trigonal intermetallic RuRhCo2 [No. 156] by DFT-PBE => density of states within about 0.2 eV of the Fermi level 1.052 states/eV per atom, mean Fermi velocity 3.634 10⁵ m/s, spin polarisation near the Fermi level -6.79 %, largest spin moment on one atom 1.676 μB
CaPb2 [P63/mmc], -1% biaxial strain in the (0001) plane by r²SCAN+SOC => density of states within about 0.2 eV of the Fermi level 0.372 states/eV per atom, energy relative to the unstrained cell 1.984 meV/atom, mean in-plane stress, positive in tension -1.012 GPa
VTeSe, two-dimensional (2D) nanosheet, on the lattice of NbTeSe by DFT-PBEsol => density of states within about 0.2 eV of the Fermi level 0.464 states/eV per atom, spin polarisation near the Fermi level -36.62 %, largest spin moment on one atom 0.728 μB
cubic intermetallic LaAl6 [No. 221] by DFT (r2SCAN) (remark: doubtful: the average over energy may be far from the value at the Fermi level itself, and can even change the other way) => density of states within about 0.2 eV of the Fermi level 2.125 states/eV per atom
tetragonal PFeO3 [No. 99], at 5 GPa by DFT-PBEsol => density of states within about 0.2 eV of the Fermi level 0.527 states/eV per atom, spin polarisation near the Fermi level -18.94 %, largest spin moment on one atom 3.654 μB
monoclinic cobalt indium antimonide (Co2InSb) [No. 4], -1.5% uniaxial strain along [001] by DFT (r2SCAN) (remark: doubtful: the average over energy may be far from the value at the Fermi level itself, and can even change the other way) => density of states within about 0.2 eV of the Fermi level 0.565 states/eV per atom
orthorhombic platinum palladium silicide (PtPdSi2) [No. 26], -1% uniaxial strain along [001] by revTPSS => density of states within about 0.2 eV of the Fermi level 0.247 states/eV per atom
LiAs [P4/mmm] by LDA (VWN) => density of states within about 0.2 eV of the Fermi level 0.260 states/eV per atom
orthorhombic intermetallic RuCuAl4 [No. 65], -1% biaxial strain in the (100) plane by DFT (LDA) => density of states within about 0.2 eV of the Fermi level 0.320 states/eV per atom, energy relative to the unstrained cell 2.262 meV/atom, mean in-plane stress, positive in tension -2.618 GPa
monoclinic tantalum tin telluride (TaSnTe4) [No. 10] by DFT-PBE => density of states within about 0.2 eV of the Fermi level 0.388 states/eV per atom
Fe2AlB2 MAB phase by DFT (LDA) => density of states within about 0.2 eV of the Fermi level 0.543 states/eV per atom, spin polarisation near the Fermi level -10.46 %, largest spin moment on one atom 1.203 μB; vs expt.: ordered moment = 1.3 μB (for Fe, 8 K, neutron powder diffraction)
VTaSi2 [Pmmm], at 5 GPa by DFT-PBE => density of states within about 0.2 eV of the Fermi level 0.566 states/eV per atom